We ran SCAN on a (010) surface slab of silicon dioxide (approximately 9 Å thick, with Se on the outermost O sites) and found that its ionisation energy is 6.0 eV.
We ran PBE on a (001) slab of monoclinic GaYO$_3$ (C2/m) (film thickness 18.1 Å) and found that its ionisation energy is 6.6 eV.
When the (10-10) surface of AgLiCl2 (R-3m) (6.4 Å film) is calculated with r2SCAN, the ionisation energy is 6.2 eV.
When a (001) slab of GaCsS$_2$-mC16 (film thickness 11.1 Å) is calculated with HSE06, the ionisation energy is 5.9 eV.
When a (10-10) slab of wurtzite aluminum nitride (film thickness 10.7 Å) is calculated with r2SCAN+D3(BJ), the ionisation energy is 5.8 eV. Experiment gives AlN (P63mc) an ionisation energy of 9.5 eV (air-exposed epitaxial film, unchanged after sputter and anneal, synchrotron ARUPS).
We ran rev-vdW-DF2 on a sheet of alpha-GeSe (Pnma) (2 layers) and found that its ionisation energy is 4.7 eV. Measurements on GeSe (orthorhombic (GeS-type, Pnma)) find an ionisation energy of 5.47 eV (photoemission).
We ran PBEsol on a (11-20) slab of rhombohedral ordered SnSe$_{0.2}$Te$_{0.8}$ (R-3m) (film thickness 8.8 Å) and found that its ionisation energy is 4.5 eV.
We ran PBE on a (001) slab of monoclinic ordered Hf$_{0.5}$Ti$_{0.5}$O$_2$ (P2/c) (film thickness 7.7 Å) and found that its ionisation energy is 6.1 eV.
We ran LDA on a (0001) slab of corundum-type indium sulphide (film thickness 11.9 Å) and found that its ionisation energy is 6.9 eV.
When the (11-20) surface of Zn2SSe (R3m) (7.8 Å film) is calculated with PBEsol, the ionisation energy is 5.9 eV.
We ran LDA on a (11-20) slab of rhombohedral ordered In$_{0.5}$Ga$_{0.5}$As$_{0.5}$Sb$_{0.5}$ (R3m) (film thickness 8.8 Å) and found that its ionisation energy is 4.8 eV.
We ran PBE+D3(BJ) on a (11-20) slab of CuPt-type In$_{0.5}$Al$_{0.5}$P (film thickness 4.0 Å) and found that its ionisation energy is 5.7 eV.
When a (10-10) slab of wurtzite indium(III) arsenide (P6$_3$mc) (film thickness 11.1 Å) is calculated with PBEsol, the ionisation energy is 4.9 eV. As measured, InAs (F-43m) has an ionisation energy of 5.31 eV (photothreshold).
When a (11-20) slab of rhombohedral zinc zirconate (R3c) (film thickness 7.9 Å) is calculated with PBEsol, the ionisation energy is 6.5 eV.
We ran PBE on a sheet of Pb2Sn2I3Br5 (remark: doubtful: the cells may differ in a second way, such as a distortion that only some of them made, so their differences needn't come from the stated change) and found that its ionisation energy is 6.4 eV.
We ran PBE+D3 on a (100) slab of orthorhombic ordered ZnSe$_{0.2}$Te$_{0.8}$ (Imm2) (film thickness 8.5 Å) and found that its ionisation energy is 5.2 eV.
When a sheet of GeP (C2/m) (1 layer) is calculated with PBE+D3(BJ), the ionisation energy is 5.6 eV.
We ran SCAN on a (010) slab of monoclinic ordered Al$_{0.75}$In$_{0.25}$N (Cm) (film thickness 8.0 Å) and found that its ionisation energy is 5.6 eV.
We ran HSE06@PBE on the (110) surface of anatase-type ZrO2 (I41/amd) (7.1 Å film) and found that its ionisation energy is 7.1 eV.
When an isolated sheet of BiSbTe$_3$ is calculated with vdW-DF2, the ionisation energy is 5.3 eV.
We ran revPBE+D3 on a (11-20) slab of rhombohedral cesium hexafluoroantimonate (R-3) (film thickness 4.1 Å) and found that its ionisation energy is 8.7 eV.
We ran LDA on an isolated sheet of delta-gallium(II) selenide (P6$_3$mc) (layer count 3) and found that its ionisation energy is 5.5 eV. Measurements on GaSe (P-6m2) find an ionisation energy of 5.4 eV (ultraviolet photoemission in ultrahigh vacuum).
We ran r2SCAN+rVV10 on a sheet of CrOCl (Pmmn) (2 layers) and found that its ionisation energy is 6.4 eV.
We ran r2SCAN on the (100) surface of Pb5S4Se (C2/m) (18.5 Å film) and found that its ionisation energy is 4.7 eV.